DFT results

HSE06 predicts that tetragonal FeRbBr3 [I4/mcm] has a calculated min. direct gap of 3.41 eV.
HSE06 gives gamma-silver tungstate [Fd-3m] a calculated min. direct gap of 3.29 eV. Experimentally, it has a band gap of 3.21 eV (powder, diffuse reflectance).
HSEsol gives tetragonal ordered Cs0.5Na0.5GaTe2 [I422] a calculated min. direct gap of 1.68 eV and a theoretical density of 5.14 g/cm3.
PBE gives triclinic PtCuF6 [P-1] a calculated min. direct gap of 0.25 eV.
HSE06 predicts that Na2ZnSiS4 [I-4] has a calculated min. direct gap of 4.43 eV.
r2SCAN predicts that tetragonal potassium hexachloroniobate(IV) (K2NbCl6) [P4/mnc] has a calculated min. direct gap of 0.30 eV.
HSE06 predicts that AsF5 [P63/mmc] has a calculated min. direct gap of 7.63 eV.
r2SCAN+D4 predicts that trigonal AgGeI3 [P3m1] has a calculated min. direct gap of 0.70 eV.
r2SCAN predicts that BeO [Pm-3n] has a calculated min. direct gap of 5.80 eV. Experiment gives BeO (wurtzite, P63mc) a band gap of 10.6 eV.
HSE06 gives tetragonal MgCa2N2 [I4/mmm] a calculated min. direct gap of 0.39 eV.
HSE06 predicts that orthorhombic Sn2PtCdO6 [Cmmm] has a calculated min. direct gap of 1.52 eV, a theoretical density of 8.51 g/cm3 and an energy above the lowest-energy combination of other phases of 17 meV atom⁻¹.
HSE06 predicts that NiVO3 [R-3] has a calculated min. direct gap of 2.64 eV.
r2SCAN predicts that CsLiZrF6 [P6322] has a calculated min. direct gap of 7.68 eV.
PBE gives monoclinic yttrium disulfide (YS2) [P2_1/c] a calculated min. direct gap of 1.10 eV.
HSEsol gives tetragonal InBaLiAs2 [I-4m2] a calculated min. direct gap of 0.83 eV, a theoretical density of 5.59 g/cm3 and an energy above the lowest-energy combination of other phases of -49 meV atom⁻¹.
HSE06 predicts that hexagonal K3Bi [P63/mmc] has a calculated min. direct gap of 0.49 eV.